Ti3IrSi4 in Pm, Ga substituting for Si (site 1 of 4), 6.25% Ga / r2SCAN meta-GGA / unit cell dimension a: 4.907 Å / b-axis lattice constant: 3.783 Å / cell length c: 6.223 Å / doped-site bond distance d_avg, averaged over the 9 nearest neighbours: 2.621 Å / relative change in volume per atom: 0.471 %
Cu, (001)-oriented surface, 5.5 Å thick layer / DFT (PBE) / density of electronic states g(E) within roughly 0.2 eV on either side of the Fermi level: 0.328 states/eV per atom
O5Ta2 in Cmmm, (010)-oriented surface, 6.5 Å thick layer / DFT (PBEsol) / conduction band minimum below the vacuum level: 3.73 eV [measured: O5Ta2 (phase not stated): electron affinity 3.3 eV]
ordered W0.5Mo0.5SSe in P-6m2, Sc_W center, 1 out of 4 / PBE+D3(BJ) / unit cell dimension a: 3.269 Å / cell length c: 12.26 Å / doped-site bond distance d_avg, averaged over the 6 nearest neighbours: 2.499 Å / relative change in volume per atom: 1.992 %
ordered In0.5Ga0.5P in Pmn21 / DFT (PBEsol) / atomic volume: 22.6 Å^3/atom
Hg2SiO4 in Fddd, neutral O vacancy, 28-atom cell / PBE0@PBE / computed largest energy gap near the Fermi level: 3.236 eV / computed energy gap between occupied and unoccupied states: 3.236 eV
GaNbO4 in I-4m2, (100)-oriented surface, 3.8 Å thick layer / DFT (PBEsol) / surface energy per unit area: 0.56 J m⁻²
F4FeMg in Cmmm, (010)-oriented surface, 3.4 Å thick layer / DFT (PBEsol) / magnetic moment: 0.68 μB/atom
zinc-blende InSb in F-43m, (110) surface, 14.1 Å film / DFT (PBE) / computed VBM–CBM gap: 0.41 eV [measured: bulk InSb (zincblende, F-43m): band gap 0.18 eV (298 K)]
FSbSr2 in P4/mmm, O_F center, 12.5% O-doped / DFT (PBEsol) / unit cell dimension a: 5.141 Å / cell length c: 4.304 Å / doped-site bond distance d_avg, averaged over the 4 nearest neighbours: 2.408 Å / relative change in volume per atom: -0.336 %
ordered MoSe0.5S0.5Te, 2D slab / DFT (PBEsol) / electron band mass: 0.74 mₑ
ordered PdGe0.5Si0.5 in Pmn21 / DFT (PBE) / formation enthalpy: -0.49 eV per atom
Se7TaTeV in P1 / DFT (PBE) / magnetic moment: 0.05 μB/atom
GaN3Sc2 in P-3m1, Vac_N⁰ center (next to 3 Ga and 3 Sc), -0.5% biaxial strain in the (0001) plane (cubic {111}), 24-atom supercell, referenced to the pure elements / MACE-MPA-0+D3(BJ) (machine-learned potential) / E_f: 2.99 eV
O2Sn in P63/mmc / MACE-MPA-0 (machine-learned potential) / formation enthalpy: -1.36 eV per atom [measured: O2Sn (tetragonal, P42/mnm): formation enthalpy -580.7 kJ/mol (298 K)]
ScInN2 in P4/mmm, (110) surface, 9.1 Å film / rSCAN (remark: doubtful: it includes the strain energy of another functional's geometry) / surface energy per unit area: 1.06 J m⁻²
HfNbC2 in P-6m2 / DFT (PBE) / formation enthalpy: -0.66 eV per atom
Ru2CoNiAl4 in R-3m, neutral Al vacancy (8-fold site), 32-atom cell / DFT (PBEsol) / density of electronic states g(E) within roughly 0.4 eV on either side of the Fermi level: 0.417 states/eV per atom
C2SiW in P3m1, Si_W⁰ center (site 1 of 2), 32-atom cell, chemical potentials of the pure elements / DFT (PBEsol) / E_f: -0.31 eV
HgK2O2 in I4/mmm, (100)-oriented surface, 3.9 Å thick layer / PBE+D3(BJ) / conduction band minimum below the vacuum level: 0.91 eV
AuCu2Sn3 in P-1, neutral Cu vacancy (site 1 of 3), 24-atom cell / DFT (PBEsol) / density of electronic states g(E) within roughly 0.4 eV on either side of the Fermi level: 0.361 states/eV per atom
Mo2W in Fmmm, (100)-oriented surface, 4.7 Å thick layer / DFT (PBEsol) / surface energy per unit area: 3.96 J m⁻²
Ti2NbCN2 in P-3m1, (10-10) surface, 5.3 Å film / optB88-vdW (remark: doubtful: it includes the strain energy of another functional's geometry) / surface energy per unit area: 2.93 J m⁻²
GeP6Si3Sn2, 2D slab / DFT (PBEsol) / unit cell dimension a: 3.633 Å / b-axis lattice constant: 10.95 Å / mean nearest-neighbour distance: 2.330 Å / thickness between the outermost atoms: 5.028 Å / mean bond length at the Ge site for 4-fold coordination: 2.374 Å / mean bond length at the Sn site for 4-fold coordination: 2.529 Å
zincblende Sn0.5Ge0.5, P_Ge center, 12.5% P-doped / DFT (PBE) / density of electronic states g(E) within roughly 0.4 eV on either side of the Fermi level: 0.166 states/eV per atom
AgH2LiPd in Cmcm / PET-MAD-S 1.6 (machine-learned potential) / arithmetic mean of the Voigt and Reuss shear moduli: 21.23 GPa / VRH-averaged elastic modulus E: 57.33 GPa / highest Γ-point phonon frequency of the simulation cell: 1623 cm⁻¹ / enthalpy of mixing ΔH_mix from the I4/mmm end members Li2PdH2 and Ag2PdH2: -4.972 meV per atom / isotropic Poisson ratio (VRH): 0.350 / isotropic aggregate VP: 3.660 km s⁻¹
HfN6Zr5 in C2/m, F_N center (next to 2 Hf and 4 Zr), 16.7% F-doped / PW91 / density of electronic states g(E) within roughly 0.4 eV on either side of the Fermi level: 0.369 states/eV per atom
rutile IrO2 / DFT (PBEsol) / computed VBM–CBM gap: 0.00 eV [measured: band gap 0 eV (rutile, metallic, no gap)]
AgTa2 in Cmmm / r2SCAN meta-GGA / density of electronic states g(E) within roughly 0.4 eV on either side of the Fermi level: 0.843 states/eV per atom
NOTi2 in R-3m / DFT (PBEsol) / unit cell dimension a: 2.985 Å / cell length c: 14.78 Å / mass density: 5.493 g/cm^3 / mean nearest-neighbour distance: 2.083 Å / shortest interatomic distance: 2.044 Å
Sc2Si3Y2 in P-6m2 / DFT (PBE) (remark: doubtful: it includes the strain energy of another functional's geometry) / formation enthalpy: -0.40 eV per atom
1T-NbS2 in P-3m1, under +1% of biaxial strain in the (0001) plane / PBE+D3(BJ) / unit cell dimension a: 3.350 Å / cell length c: 5.706 Å [measured: NbS2 (P-3m1): a = 3.42, c = 5.938 Å (film, 293 K, synchrotron powder XRD)]